rev-vdW-DF2 gives monoclinic ordered MoReS0.5Se3.5 (Cm) (uniaxially strained by +1.6% along [001]) an electronic density of states near the Fermi level (within about 0.4 eV) of 0.191 states/eV per atom, a strain-induced change in total energy of 2.178 meV/atom and a stress along the uniaxial loading direction (positive for tension) of 2.220 GPa.

SevenNet-l3i5 (machine-learned potential) predicts that cubic TiSc3O (Pm-3m) (remark: not the ground state) has a heat of formation of -1.15 eV atom⁻¹.

vdW-DF-cx predicts that tetragonal GaAu3Te4 (I-42m) has an electronic density of states near the Fermi level (within about 0.2 eV) of 0.557 states/eV per atom.

PET-OMat-S (machine-learned potential) gives trigonal actinium sesquioxide (P-3m1) ((0001) plane strained biaxially by -3%) a strain-induced change in total energy of 22.44 meV/atom and a mean in-plane normal stress in the tension-positive convention of -6.646 GPa.

DFT (PBEsol) gives hexagonal Ba3As2P (P-62m) a B0 of 39 GPa.

DFT (PBEsol) predicts that orthorhombic Cd2Ni3Pt3 (Pmmm) (without spin polarization) has an electronic density of states near the Fermi level (within about 0.2 eV) of 1.266 states/eV per atom and an energy with respect to the ferromagnetically initialized state of 18.44 meV per Ni atom.

r2SCAN meta-GGA predicts that WMoO6 (P4/nmm) has a lattice parameter a of 5.294 Å, a unit-cell parameter c of 8.039 Å, a density of 5.538 g/cm^3 and a ⟨dNN⟩ of 1.813 Å.

GLLB-SC gives tetragonal ordered Mg0.5Hg0.25Zn0.25S (I-42m) a calculated electronic band gap of 3.23 eV.

Experiment gives TlS (I4/mcm) a volume of 25.76 Å³/atom (diffraction). r2SCAN meta-GGA gives tetragonal thallium monosulfide (I4/mcm) a mean atomic volume of 26.7 Å^3/atom.

rigid-ion Morse (force field) gives davemaoite (monocalcium silicate) (Pm-3m) ((001) plane strained biaxially by -2.25%) a strain-induced change in total energy of 7.843 meV/atom and a mean in-plane normal stress in the tension-positive convention of -5.986 GPa.

SevenNet-0 (machine-learned potential) gives tetragonal BiAlCo2Ta2 (I-42d) a Voigt–Reuss–Hill shear modulus of 37.06 GPa, a Young's modulus (Voigt–Reuss–Hill average) of 102.5 GPa, a second-order elastic constant C11 of 227.5 GPa, a second-order elastic constant C12 of 120.1 GPa, a second-order elastic constant C13 of 105.7 GPa and a second-order elastic constant C33 of 203.5 GPa.

HSE06+D3 gives C52H46O4 (P-1) (remark: doubtful) a hole eff. mass (directional harmonic avg.) of 2.453 m₀.